First-principles data

## tetragonal Hg7Pd2Cs3 in I4/mmm
DFT-r2SCAN results
area-weighted mean surface energy from the Wulff construction: 0.20 J/m^2
relative area of the most exposed facet family in the Wulff construction: 55 %
particle flatness (Wulff model): 2.366
elongation of the Wulff polyhedron: 1
5 nm particle formation energy: -0.227 eV per atom

## trigonal VMg2O3 in P-3m1
DFT-HSE06 results
calculated electronic band gap: 3.2 eV

## Sn3GeO8 in Immm, interstitial In
a hydrogen-like model (on r2SCAN's band mass) results
remark: a hydrogen-like estimate
donor ionization energy: 0.02 eV

## PbTi2O6 in C2/m, neutral Ti vacancy
r2SCAN+rVV10 results
vacancy-induced change in total magnetic moment: 0.00 Bohr magnetons

## Ca3CoRhO6 in C2/c
r2SCAN+U results
theoretical density: 4.81 g cm⁻³
ΔE vs. competing phases: 20 meV per atom

## tetragonal Sn4IrLi in I4/mcm
r2SCAN+rVV10 results
shear modulus: 58 GPa
Young's modulus: 142 GPa

## hexagonal Y3SiN2 in P63/mmc, (21-30) facet
DFT (LDA) results
work function φ: 2.6 eV

## orthorhombic WThSi2 in Pnma
r2SCAN+rVV10 results
magnetic moment per atom: 0.0 Bohr magnetons per atom

## hexagonal SnPdPr in P-62m
DFT-r2SCAN results
formation energy per atom: -1.0 eV per atom

## wurtzite indium(III) nitride in P63mc, nitrogen vacancy defect
the study of a defect (r2SCAN, against HSE06's band edges) results
defect formation energy for a midgap Fermi level, minimized over the allowed atomic chemical potentials: 0.27 eV

## orthorhombic ZrHfN in Pmn21, (021) facet
DFT-r2SCAN results
specific surface energy: 2.1 J/m^2

## rhombohedral In7Te10 in R32
r2SCAN+rVV10 results
volume per atom: 36 Å³ per atom
observed: volume 35.52 Å³/atom (diffraction)

## BaCa23Sn4O32 in Cmmm
r2SCANh results
calculated electronic band gap: 4.3 eV

## monoclinic Bi2Ba2O5 in P21/c
DFT-HSE06 results
calculated smallest direct gap: 3.00 eV
calculated band gap in the presence of spin-orbit coupling: 2.81 eV

## orthorhombic AgSbSe2 (silver antimony selenide) in Pnma, (015) facet
r2SCAN+rVV10 results
specific surface energy: 0.3 J/m^2

## tetragonal AlGaRaSe4 in P4/nbm
r2SCAN+rVV10 results
shear modulus: 16 GPa
Young's modulus: 42 GPa